Computed values

1. chromium germanium carbide MAX phase (P63/mmc): BLYP isotropic modulus of rigidity 71.6 GPa, polycrystalline elastic modulus E 186 GPa, orientation-averaged Poisson's ratio 0.297, C11 240 GPa, C12 118 GPa, C13 96.8 GPa [experiment: shear modulus 80 GPa (ultrasound), Young's modulus 245 GPa, Poisson's ratio 0.29 (211 MAX phase)]
2. rynersonite (calcium metatantalate): BLYP optical dielectric constant 4.84
3. antifluorite magnesium plumbide: optB88-vdW unit-cell edge length a 6.882 Å [experiment: a = 6.82 Å (fluorite type (C1))]
4. lanthanum vanadate (P21/c), on the r2SCAN structure: HISS theoretical energy band gap 5.9 eV [experiment: band gap 3.4 eV (monoclinic monazite, powder, 300 K, diffuse reflectance)]
5. nickel orthotellurate (R3), on the r2SCAN+U structure: r²SCAN0 theoretical energy band gap 4.6 eV [experiment: band gap 2.6 eV (single crystal, optical transmittance)]
6. Bi4O3(BO3)2 (P21/c): DFT (PBE) optical dielectric constant 5.42
7. calcium metagermanate perovskite (Pnma): BLYP unit-cell edge length a 5.436 Å, b 7.616 Å, cell length c 5.375 Å [experiment: a = 5.27 Å (single crystal, 295 K, single-crystal XRD, on the paper's own axes)]
8. zircon-type thulium phosphate: r²SCANh (remark: the highest polar mode's) zone-centre transverse optical phonon frequency 1084 1/cm